Formula, Space group, System, Functional, Remark, Result, experiment
hexagonal LiBaP, "P-6m2, No. 187", "Va_P^{×}, 54 atoms/cell", r2SCAN+D4, doubtful, computed widest gap near the Fermi level 0.512 eV, -
triclinic Si7Ge2Sn5, "P1, No. 1", "Si_Sn^{×} (site 3 of 5), 42 atoms/cell", HISS, -, computed widest gap near the Fermi level 0.706 eV; computed gap between filled and empty levels 0.706 eV, -
Cs2NaFeBr6, I4/mmm, "Ra substituting for Cs, 1 in 6", DFT-PBEsol, not the ground state; doubtful: the cell's symmetry or starting geometry may have kept it from a lower structure, computed widest gap near the Fermi level 0.434 eV; computed gap between filled and empty levels 0.000 eV, -
monoclinic ZrO2, P21/c, "Ni substituting for Zr, 1 in 8", optB88-vdW, -, computed widest gap near the Fermi level 2.280 eV; computed gap between filled and empty levels 1.020 eV, undoped ZrO2 (P21/c): band gap 5.5 eV
tetragonal Ta4Co5Sb5, "I-4, No. 82", -, HSE06+SOC, -, computed widest gap near the Fermi level 1.480 eV; computed gap between filled and empty levels 1.480 eV, -
rhombohedral ordered Mg0.25Cd0.75Se0.25Te0.75, "R3m, No. 160", -, DD-r2SCANH, -, computed widest gap near the Fermi level 1.910 eV; computed gap between filled and empty levels 1.910 eV, -
orthorhombic Al2MnWO8, "Cmmm, No. 65", -, HISS, -, computed widest gap near the Fermi level 2.603 eV; computed gap between filled and empty levels 2.603 eV; largest spin moment on one atom 2.760 μB, -
rhombohedral Cs2NaCoF6, "R-3m, No. 166", "Mg_Na, 1-in-4 replacement", r2SCAN0, doubtful, computed widest gap near the Fermi level 3.716 eV, -
InGa2AlAs4, Pm, "neutral Al vacancy, 32-atom cell", revTPSS, -, computed widest gap near the Fermi level 0.238 eV; computed gap between filled and empty levels 0.000 eV, -
β-iron disilicide, -, -, r2SCAN+rVV10, -, computed widest gap near the Fermi level 0.955 eV; computed gap between filled and empty levels 0.955 eV, "band gap 0.85 eV (β, direct, approximate)"
monoclinic Nb2GeO6, "Cc, No. 9", "Bi_Nb (site 2 of 2), 1-in-8 replacement", DFT-HSE06, -, computed widest gap near the Fermi level 3.060 eV; computed gap between filled and empty levels 3.060 eV, -
Gd2Ti2O7, Fd-3m, "Y substituting for Gd, 1 in 8", HSEsol, -, computed widest gap near the Fermi level 4.495 eV; computed gap between filled and empty levels 4.495 eV; net spin moment of the cell 49 μB; largest spin moment on one atom 6.903 μB, "undoped Gd2Ti2O7 (cubic pyrochlore, Fd-3m): band gap 3.5 eV"
gallium nitride, -, "Cl_N, x_Cl = 12.5%", DFT-HSE06, -, computed widest gap near the Fermi level 1.171 eV; computed gap between filled and empty levels 0.691 eV, "undoped GaN (hexagonal, P63mc): band gap 3.4 eV"
rhombohedral NaAgC2N2, "R-3m, No. 166", "Au_Ag, 1-in-4 replacement", DFT-r2SCAN, -, computed widest gap near the Fermi level 2.664 eV; computed gap between filled and empty levels 2.664 eV, -
NaAlP2Se6, -, two-dimensional structure, HISS, -, computed widest gap near the Fermi level 3.686 eV; computed gap between filled and empty levels 3.686 eV, -
Ni2Mo3O8, P63mc, "Bi substituting for Ni (6-fold site), 1 in 4", DFT-HSE06, "doubtful: the cells may differ in a second way, such as a distortion that only some of them made, so their differences needn't come from the stated change", computed widest gap near the Fermi level 0.750 eV; computed gap between filled and empty levels 0.141 eV; largest spin moment on one atom 1.726 μB, "undoped Ni2Mo3O8 (polar hexagonal A2Mo3O8 (kamiokite type), P63mc): band gap 1.7 eV (single crystal, optical transmittance)"
monoclinic manganese tungstate, "P2/c, No. 13", "Va_O^{×} (next to 1 Mn and 2 W), 24 atoms/cell", HSEsol, -, computed widest gap near the Fermi level 1.586 eV; computed gap between filled and empty levels 1.586 eV; net spin moment of the cell 20 μB; largest spin moment on one atom 4.550 μB, -
tetragonal TaPO5, "P4/nmm, No. 129", "O_i^{×}, 28 atoms/cell", GW (G₀W₀@r2SCAN), -, computed widest gap near the Fermi level 4.753 eV; computed gap between filled and empty levels 4.753 eV, -
orthorhombic ordered LiTa0.5Nb0.5O3, "Pmm2, No. 25", "S_O (next to 1 Nb), 1-in-18 replacement", HSE12s, -, computed widest gap near the Fermi level 2.520 eV; computed gap between filled and empty levels 2.520 eV, -
cubic SrCaSi, "F-43m, No. 216", "Ca_Sr^{×}, 24 atoms/cell", DFT-HSE06, -, computed widest gap near the Fermi level 0.937 eV; computed gap between filled and empty levels 0.937 eV, -
tetragonal Rb2NaHoF6, "I4/m, No. 87", -, DFT-HSE06, -, computed widest gap near the Fermi level 7.439 eV; computed gap between filled and empty levels 7.439 eV; largest spin moment on one atom 3.936 μB, -
rhombohedral ScIn3S6, "R3, No. 146", "Se_S (site 2 of 2), 1-in-18 replacement", B1WC, -, computed widest gap near the Fermi level 2.239 eV; computed gap between filled and empty levels 2.239 eV, -
trigonal MoZnInF6, "P312, No. 149", -, RS-DDH, -, computed widest gap near the Fermi level 5.293 eV; computed gap between filled and empty levels 5.293 eV; largest spin moment on one atom 2.014 μB, -
rhombohedral MgMnC2O6, "R-3, No. 148", "Fe_Mn, 1-in-4 replacement", DFT-HSE06, doubtful, computed widest gap near the Fermi level 4.163 eV, -
cubic Hf3SiO8, "P-43m, No. 215", "Va_O^{×} (4-fold site), 48 atoms/cell", r2SCANh, -, computed widest gap near the Fermi level 3.453 eV; computed gap between filled and empty levels 3.453 eV, -
In5AlP6, Pmm2, "neutral P vacancy (site 3 of 4), 24-atom cell", PBE0, -, computed widest gap near the Fermi level 0.829 eV; computed gap between filled and empty levels 0.000 eV, -
beta-bismuth tantalate, -, -, LAK, -, computed widest gap near the Fermi level 3.643 eV; computed gap between filled and empty levels 3.643 eV, "band gap 3.06 eV (powder, UV-vis diffuse reflectance)"
BaNb2O6, Pbam, "Re substituting for Nb, 1 in 8", DFT-PBEsol, "doubtful: the moment doesn't fit the electron count, so bands are partly filled on this k-mesh", computed widest gap near the Fermi level 1.702 eV; computed gap between filled and empty levels 0.000 eV, "undoped BaNb2O6 (C2221): band gap 3.77 eV (powder, diffuse reflectance)"
rhombohedral ScCuO2, -, "Pt_Cu, 1-in-7 replacement", DFT-HSE06, "doubtful: a missing or small moment may come from starting with too little spin, or none", computed widest gap near the Fermi level 2.678 eV; computed gap between filled and empty levels 0.000 eV, "undoped ScCuO2 (3-layer polytype, R-3m): optical gap 3.88 eV (powder, UV-vis absorption spectra)"
Mg2HgS3, Fdd2, "Cd substituting for Hg, 25% Cd", BLYP, -, computed widest gap near the Fermi level 1.921 eV; computed gap between filled and empty levels 1.921 eV, -
Ba2VO4, P21/c, -, DFT-HSE06, -, computed widest gap near the Fermi level 2.526 eV; computed gap between filled and empty levels 2.526 eV; largest spin moment on one atom 0.752 μB, -
monoclinic ordered Rb0.5K1.5AuSb, "Pm, No. 6", -, RS-DDH, -, computed widest gap near the Fermi level 1.704 eV; computed gap between filled and empty levels 1.704 eV, -